Simulation summary

Experimentally, Sr2Pt2Cd (Immm) has a = 4.56, b = 5.935, c = 9.187 Å (293 K, diffraction, on the paper's own axes). According to r²SCAN, Sr2Pt2Cd [Immm] has a ρ of 9.043 g/cm³, an average nearest-neighbour interatomic distance of 2.924 angstrom, a length of lattice vector a of 4.540 angstrom, a cell length b of 5.983 angstrom, a cell length c of 9.165 angstrom and an average nearest-neighbor distance at the 4-coordinate Cd site of 2.796 angstrom. At the GGA-PBEsol level, CeCl6CsRb2 [R3] shows a ρ of 2.836 g/cm³, an average nearest-neighbour interatomic distance of 2.904 angstrom, a length of lattice vector a of 8.022 angstrom, a cell length c of 20.70 angstrom and an average nearest-neighbor distance at the 6-coordinate Rb site of 3.290 angstrom. According to HSE, KRbS [P63/mmc] has a ρ of 2.739 g/cm³, an average nearest-neighbour interatomic distance of 3.322 angstrom, a length of lattice vector a of 5.469 angstrom, a cell length c of 7.331 angstrom and an average nearest-neighbor distance at the 3-coordinate Rb site of 3.158 angstrom. According to r²SCAN, Al2ZnZr [P4/mmm] has a ρ of 5.230 g/cm³, an average nearest-neighbour interatomic distance of 2.864 angstrom, a length of lattice vector a of 4.075 angstrom, a cell length c of 4.027 angstrom and an average nearest-neighbor distance at the 12-coordinate Zn site of 2.870 angstrom. According to r²SCAN, As4Ba3Pd [Immm] has a ρ of 5.542 g/cm³, an average nearest-neighbour interatomic distance of 2.827 angstrom, a length of lattice vector a of 5.128 angstrom, a cell length b of 5.845 angstrom, a cell length c of 16.36 angstrom and a mean radius of the first coordination shell around the barium site of 3.368 angstrom. According to r²SCAN, NaO4Rb2Tc [I-4] has a ρ of 4.040 g/cm³, an average nearest-neighbour interatomic distance of 2.138 angstrom, a length of lattice vector a of 6.242 angstrom, a cell length c of 7.507 angstrom and an average nearest-neighbor distance at the 4-coordinate Na site of 2.292 angstrom. According to HSE, MgPb2S3 [P3m1] has a ρ of 4.868 g/cm³, an average nearest-neighbour interatomic distance of 2.639 angstrom, a length of lattice vector a of 4.152 angstrom, a cell length c of 24.44 angstrom and an average nearest-neighbor distance at the 4-coordinate Pb site of 2.874 angstrom. According to r²SCAN, AlC2MoNb2 [P3m1] has a ρ of 7.038 g/cm³, an average nearest-neighbour interatomic distance of 2.278 angstrom, a length of lattice vector a of 3.084 angstrom, a cell length c of 19.06 angstrom and a mean radius of the first coordination shell around the molybdenum site of 2.169 angstrom. At the r²SCAN level, MoPt6Zn [P4/mmm] shows a ρ of 18.43 g/cm³, an average nearest-neighbour interatomic distance of 2.751 angstrom, a length of lattice vector a of 3.922 angstrom, a cell length c of 7.804 angstrom and an average nearest-neighbor distance at the 12-coordinate Pt site of 2.769 angstrom. At the r²SCAN level, Al8Co3Ni [Pm-3m] shows a ρ of 4.219 g/cm³, an average nearest-neighbour interatomic distance of 2.431 angstrom, a length of lattice vector a of 5.621 angstrom, a mean Co–neighbor distance (8 nearest neighbors) of 2.429 angstrom and a mean Ni–neighbor distance (8 nearest neighbors) of 2.450 angstrom. According to r2SCAN+D3(BJ), SbPTeSe2 [Cm] has a ρ of 5.288 g/cm³, an average nearest-neighbour interatomic distance of 2.540 angstrom, a length of lattice vector a of 14.09 angstrom, a cell length b of 3.910 angstrom, a cell length c of 10.06 angstrom and a β (conventional cell) of 96.34 deg. According to r²SCAN, MgZn2CdTe4 [Pm] has a ρ of 5.129 g/cm³, an average nearest-neighbour interatomic distance of 2.692 angstrom, a length of lattice vector a of 7.701 angstrom, a cell length b of 4.456 angstrom, a cell length c of 7.772 angstrom and a β (conventional cell) of 109.2 deg. At the r²SCAN level, GaInN4Sc2 [Cmmm] shows a ρ of 6.092 g/cm³, an average nearest-neighbour interatomic distance of 2.196 angstrom, a length of lattice vector a of 6.321 angstrom, a cell length b of 9.071 angstrom, a cell length c of 3.142 angstrom and an average nearest-neighbor distance at the 6-coordinate Ga site of 2.177 angstrom. According to r2SCAN+D3(BJ), Co3FeS4 [I-42m] (remark: doubtful) has a ρ of 4.424 g/cm³, an average nearest-neighbour interatomic distance of 2.224 angstrom, a length of lattice vector a of 5.175 angstrom, a cell length c of 10.12 angstrom, a mean Fe–neighbor distance (4 nearest neighbors) of 2.219 angstrom and a mean Co–neighbor distance (4 nearest neighbors) of 2.233 angstrom. According to r²SCAN, Ag3Ga2InO6 [C2/m] has a ρ of 7.237 g/cm³, an average nearest-neighbour interatomic distance of 2.043 angstrom, a length of lattice vector a of 5.346 angstrom, a cell length b of 9.262 angstrom, a cell length c of 6.495 angstrom and a β (conventional cell) of 105.9 deg. At the r²SCAN level, AlP2Y [P3m1] shows a ρ of 2.884 g/cm³, an average nearest-neighbour interatomic distance of 2.455 angstrom, a length of lattice vector a of 4.125 angstrom, a cell length c of 6.950 angstrom and a mean radius of the first coordination shell around the phosphorus site of 2.450 angstrom. At the r²SCAN level, RuTi3 [Fm-3m] (remark: doubtful: the cells may be in different spin or electronic states, so their differences needn't come from the stated change) shows a ρ of 6.594 g/cm³, an average nearest-neighbour interatomic distance of 2.715 angstrom, a length of lattice vector a of 6.270 angstrom and an average nearest-neighbor distance at the 8-coordinate Ru site of 2.715 angstrom. According to GGA-PBEsol, AlAs7In3Ti3 [R3m] has a ρ of 5.166 g/cm³, an average nearest-neighbour interatomic distance of 2.535 angstrom, a length of lattice vector a of 4.223 angstrom, a cell length c of 64.90 angstrom and an average nearest-neighbor distance at the 4-coordinate Ti site of 2.511 angstrom. At the r²SCAN level, Ir3Ni [P-6m2] shows a ρ of 19.60 g/cm³, an average nearest-neighbour interatomic distance of 2.600 angstrom, a length of lattice vector a of 2.707 angstrom, a cell length c of 8.483 angstrom and an average nearest-neighbor distance at the 12-coordinate Ir site of 2.682 angstrom. Measurements on InMg (P4/mmm) find a = 3.24, c = 4.38 Å (β'', L10, approximate composition, stable below about 300 C). According to GGA-PBEsol, CuAu-type InMg has a ρ of 5.145 g/cm³, an average nearest-neighbour interatomic distance of 3.145 angstrom, a length of lattice vector a of 3.213 angstrom, a cell length c of 4.349 angstrom and an average nearest-neighbor distance at the 12-coordinate Mg site of 3.168 angstrom. In experiments on PbNb0.5Fe0.5O3 (alloy, rhombohedral perovskite, R3m), the density is 8.47 g/cm³ (ceramic, 298 K, X-ray density, X-ray diffraction). According to HSE, FeNbO6Pb2 [Fm-3m] (remark: not the ground state) has a ρ of 8.614 g/cm³ and a mean Pb–neighbor distance (12 nearest neighbors) of 2.822 angstrom. Experiment gives O2Si (Pbcn) a density of 4.3 g/cm³ (seifertite) and a = 4.099, b = 5.018, c = 4.547 Å (powder, on the paper's own axes). According to r²SCAN, seifertite (O2Si) has a ρ of 4.346 g/cm³, an average nearest-neighbour interatomic distance of 1.763 angstrom, a length of lattice vector a of 4.072 angstrom, a cell length b of 5.030 angstrom, a cell length c of 4.483 angstrom and an average nearest-neighbor distance at the 7-coordinate Si site of 1.915 angstrom. At the GGA-PBEsol level, HgP2 [C2/m] shows a ρ of 7.166 g/cm³, an average nearest-neighbour interatomic distance of 2.456 angstrom, a length of lattice vector a of 3.123 angstrom, a cell length b of 5.091 angstrom and a mean radius of the first coordination shell around the phosphorus site of 2.191 angstrom. At the r2SCAN+D3(BJ) level, ClISb2Se2 [C2/m] shows a ρ of 5.079 g/cm³, an average nearest-neighbour interatomic distance of 2.838 angstrom, a length of lattice vector a of 26.44 angstrom, a cell length b of 4.066 angstrom, a cell length c of 6.962 angstrom and a β (conventional cell) of 99.93 deg. At the r²SCAN level, Cl4Pd [I41md] shows a ρ of 3.603 g/cm³, an average nearest-neighbour interatomic distance of 2.300 angstrom, a length of lattice vector a of 7.828 angstrom, a cell length c of 7.466 angstrom and a mean radius of the first coordination shell around the chlorine site of 2.366 angstrom. According to r²SCAN, GeO5ScY [C2/c] has a ρ of 4.705 g/cm³, an average nearest-neighbour interatomic distance of 1.858 angstrom, a length of lattice vector a of 6.730 angstrom, a cell length b of 9.060 angstrom, a cell length c of 7.178 angstrom and a β (conventional cell) of 112.5 deg. At the r²SCAN level, BeBr4Li2 [I-42m] shows a ρ of 3.089 g/cm³, an average nearest-neighbour interatomic distance of 2.293 angstrom, a length of lattice vector a of 5.983 angstrom, a cell length c of 10.29 angstrom and an average nearest-neighbor distance at the 4-coordinate Li site of 2.535 angstrom. At the GGA-PBEsol level, AgMnPt [I4mm] shows a ρ of 13.00 g/cm³, an average nearest-neighbour interatomic distance of 2.638 angstrom, a length of lattice vector a of 3.165 angstrom, a cell length c of 9.123 angstrom and an average nearest-neighbor distance at the 14-coordinate Mn site of 2.871 angstrom. According to r²SCAN, AlO6Sr2Ti [Fm-3m] has a ρ of 5.030 g/cm³, an average nearest-neighbour interatomic distance of 2.070 angstrom, a length of lattice vector a of 7.703 angstrom and an average nearest-neighbor distance at the 6-coordinate Ti site of 1.952 angstrom. At the r²SCAN level, Cs4Rb2PAs [P-6m2] shows a ρ of 3.710 g/cm³, an average nearest-neighbour interatomic distance of 3.628 angstrom, a length of lattice vector a of 6.073 angstrom, a cell length c of 11.33 angstrom and an average nearest-neighbor distance at the 3-coordinate Rb site of 3.506 angstrom. At the HSE06+D3 level, BiCl6Tl [P312] shows a ρ of 4.169 g/cm³, an average nearest-neighbour interatomic distance of 2.617 angstrom, a length of lattice vector a of 6.814 angstrom, a cell length c of 6.201 angstrom and an average nearest-neighbor distance at the 6-coordinate Tl site of 2.603 angstrom. At the r²SCAN level, Ge8Pb3Sn [Pmm2] shows a ρ of 6.480 g/cm³, an average nearest-neighbour interatomic distance of 2.585 angstrom, a length of lattice vector a of 4.214 angstrom, a cell length b of 4.305 angstrom, a cell length c of 18.66 angstrom and an average nearest-neighbor distance at the 4-coordinate Pb site of 2.796 angstrom.